Simulation summary

Calculations on the (100) surface of Ni3B (space group I-4) (8.3 Å film) with r²SCAN+rVV10 yield a density of states within about 0.2 eV of the Fermi level of 0.827 states/eV per atom.

With GGA-PBEsol, we obtain for a neutral oxygen-site vacancy (V(O)) in K2NbRuO6 (space group Fm-3m) (calculated in a cell of 30 atoms) a density of states within about 0.4 eV of the Fermi level of 0.483 states/eV per atom.

Calculations on RhCo2Ni (space group P3m1) with GGA-PBEsol yield a lattice constant a of 2.554 Å, a lattice constant c of 8.089 Å, a density of 10.16 g/cm³, a mean distance to the nearest neighbour of 2.455 Å and a shortest distance between two atoms of 2.414 Å.

With r²SCAN+SOC, we obtain for the (100) surface of LaScRhSi2 (space group I-4m2) (slab thickness = 6.2 Å) a surface energy of 1.65 J/m2.

With HLE17, we obtain for HfNi6Sb (space group P4/mmm) a density of states within about 0.4 eV of the Fermi level of 0.514 states/eV per atom.

Calculations on the (100) surface of Ruddlesden-Popper Ba2ZrO4 (space group I4/mmm) (slab thickness = 10.4 Å) with GGA-PBEsol yield an electron affinity of 1.08 eV.

Calculations on a neutral oxygen interstitial (O(i)) in ordered HfSe1.5Te0.5 (space group C2/m) (24-atom simulation cell, with respect to the elemental phases) with HSE06+D3(BJ) (remark: doubtful: it includes the strain energy of another functional's geometry) yield a formation energy of -1.59 eV.

With r²SCAN, we obtain for arsenic-site selenium (Se(As)) (site 6 of 6) in GaAlBAs3 (space group Pm) (on 1 of 24 sublattice sites) (remark: doubtful: this method may have relaxed the cell to another structure than the given one) a calculated widest gap near the Fermi level of 0.903 eV.

Calculations on a (100) thin film of Sr2ZnPAs (≈14-Å-thick layer with the outermost P substituted by Bi, indices in the ordered crystal's lattice basis) with r²SCAN yield a density of states within about 0.2 eV of the Fermi level of 0.306 states/eV per atom.

When BaZr0.5Ti0.5O3 (alloy, Pm-3m) is measured, the band gap is 3.3 eV (diffuse reflectance). Calculations on ordered BaZr0.5Ti0.5O3 (space group P4mm) with DD-PBE0 yield a calculated widest gap near the Fermi level of 4.284 eV and a calculated gap between filled and empty levels of 4.284 eV.

With r²SCAN+SOC, we obtain for Sr2SiF8 (space group C2/m) (remark: doubtful: it includes the strain energy of another functional's geometry) a formation energy of -3.89 eV/atom.

With HSE06, we obtain for LiTi3O6 (space group R3) a density of states within about 0.4 eV of the Fermi level of 0.085 states/eV per atom, a spin polarisation near the Fermi level of 46.85 % and a largest spin moment on one atom of 0.512 μB.

As measured, PbSe0.5Te0.5 (alloy, Fm-3m) has a band gap of 0.3 eV (300 K, optical gap). Calculations on ordered PbSe0.5Te0.5 (space group Pmn2_1) with HSE06 yield a calculated smallest direct gap of 0.989 eV.

With OFR2, we obtain for U3Ru2RhSn3 (space group P-6) a density of states within about 0.4 eV of the Fermi level of 1.305 states/eV per atom, a spin polarisation near the Fermi level of 60.29 % and a largest spin moment on one atom of 1.762 μB.

With vdW-DF-cx, we obtain for the (100) surface of Ba2AgSbO6 (space group I4/m) (11.2 Å film) an ionization potential of 5.36 eV.

Calculations on a 2D form of YGaI4 (space group C2/m) (2-layer stack) with TASK yield a hole mass (harmonic mean over directions) of 0.567 m_e.